Computed values

| Compound | Space group | System | Theory | Remark | Result | lab value |
|---|---|---|---|---|---|---|
| spinel CdAl2S4 | - | - | r2SCANh | - | theoretical least direct gap 3.60 eV; density 3.60 g/cm³; energy above competing phases 23 meV/atom | density 3.65 g/cm³ (spinel, phase made at high pressure); CdAl2S4 (tetragonal, I-4): band gap 4.2 eV (approximate) |
| rhombohedral Ba3Tm2O6 | R-3c, No. 167 | - | HSE06 hybrid DFT | - | formation energy -3.12 eV/atom | - |
| spinel MgTi2O4 | - | - | r2SCAN meta-GGA | - | volume 10.9 Å³/atom | - |
| tetragonal TiMn4Cu2Sn | I4/mmm, No. 139 | - | r2SCAN+rVV10 | - | density 7.21 g/cm³; cohesive energy 3.84 eV/atom; states at Fermi level 0.577 per eV per atom | - |
| ilmenite-type ZnTiO3 | - | species: Si, start: crystal | r2SCAN+U | - | mass that the first step takes up as Si 4.4 % | - |
| rhombohedral LiPdF3 | R3c, No. 161 | - | HSE06 hybrid DFT | - | theoretical least direct gap 4.00 eV; density 4.63 g/cm³ | - |
| monoclinic AlNbO4 | C2/m, No. 12 | - | DFT (PBE) | - | density 4.22 g/cm³; energy above competing phases -29 meV/atom; cohesive energy 6.65 eV/atom | - |
| ThTi2N4 | P21/m | - | r2SCAN meta-GGA | - | density 6.95 g/cm³; energy above competing phases 40 meV/atom; cohesive energy 6.64 eV/atom | - |
| YbLuCd2 | Fm-3m | - | r2SCAN meta-GGA | - | theoretical band gap 0.00 eV | - |
| FrCuNpTe3 | Cmcm | - | r2SCAN+rVV10 | - | density 7.09 g/cm³; energy above competing phases -25 meV/atom | - |
| rhombohedral PtAg3 | R-3m, No. 166 | - | r2SCAN+rVV10 | - | formation energy -0.04 eV/atom | - |
| monoclinic Cs4PtCN2 | C2/m, No. 12 | NSP calculation | r2SCAN meta-GGA | - | density 4.62 g/cm³; cohesive energy 3.59 eV/atom | - |
| Sr2CrF6 | Immm | - | r2SCAN+U | - | volume 14.7 Å³/atom | - |
| rhombohedral WF3 | R-3, No. 148 | - | r2SCAN+U | - | largest atomic moment 1.52 μB; magnetisation 0.00 T | - |
| Cr7Se8 | C2/m | - | DFT (PBE) | - | net magnetic moment 0.26 μB/atom | - |
| beta-VTeO4 | - | - | r2SCAN+U | the magnetic order is undecided | largest atomic moment 0.70 μB; magnetisation 0.14 T; lead of parallel spins over the best other order 0.0 meV per magnetic atom | - |
| Cu2Co9O11 | P-3m1 | - | r2SCAN+U | - | formation energy -1.12 eV/atom | - |
| hexagonal Zr3Al3C5 | P-6m2, No. 187 | - | DFT (PBEsol) | metallic, and in good metals electrons carry most of the heat | Debye mean of the sound speeds 6.02 km/s; highest sound speed in any direction 9.00 km/s; lowest sound speed in any direction 5.28 km/s; acoustic impedance of a polycrystal 46.3 MRayl; least lattice thermal conductivity at 300 K by Cahill's model 1.49 W/(m K) | - |
| rhombohedral La2CdS2I4 | R-3m, No. 166 | - | DD-r2SCANH with spin-orbit coupling | - | theoretical band gap 3.54 eV | - |
| orthorhombic AlPS | Pnma, No. 62 | - | r2SCAN meta-GGA | - | net magnetic moment 0.00 μB/atom | - |
| rhombohedral CsTlPb2F6 | R3, No. 146 | - | r2SCAN+rVV10 | - | volume 20.4 Å³/atom | - |
| monoclinic Mg2TaO3F3 | Cm, No. 8 | - | r2SCAN meta-GGA | - | formation energy -3.42 eV/atom | - |
| tetragonal RbInSe2 | I-42d, No. 122 | - | r2SCAN+rVV10 | - | formation energy -1.07 eV/atom | - |
| ZnMnFe2O6 | R3 | - | DFT (PBE) | - | formation energy -1.35 eV/atom | - |
| KH4IF4 | Amm2 | - | HSE06 hybrid DFT | - | theoretical least direct gap 5.38 eV | - |
| rhombohedral Rb3Mo2Cl9 | R3m, No. 160 | - | DFT (PBE) | - | volume 29.2 Å³/atom | Rb3Mo2Cl9 (P63/mmc): volume 27.00 Å³/atom (diffraction) |
| orthorhombic CrRuO4 | Cmmm, No. 65 | - | r2SCAN meta-GGA | - | formation energy -1.69 eV/atom | - |
| orthorhombic ZrCuP | Pnma, No. 62 | - | r2SCAN meta-GGA | - | volume 14.9 Å³/atom | - |
| tetragonal Sr2GaTaO6 | I4/m, No. 87 | - | HSE06 hybrid DFT | - | theoretical band gap 5.69 eV | - |
| tetragonal NiCr2O4 | I41/amd, No. 141 | double counting: following, kelvin: 600 | PBEsol+DMFT at 600 K | - | magnetic ions' share of the states at the poorer edge of the gap by DMFT, taken as 0 if there is no gap or a wide band sets it 59 %; mean lasting moment of the Cr atoms by DMFT 2.9 μB | - |
| monoclinic Tl2Hg3S4 | C2/c, No. 15 | - | DFT (PBEsol) | - | density 8.36 g/cm³ | - |
| RbCuSb2Se4 | Cmcm | - | r2SCAN+rVV10 | - | formation energy -0.50 eV/atom | - |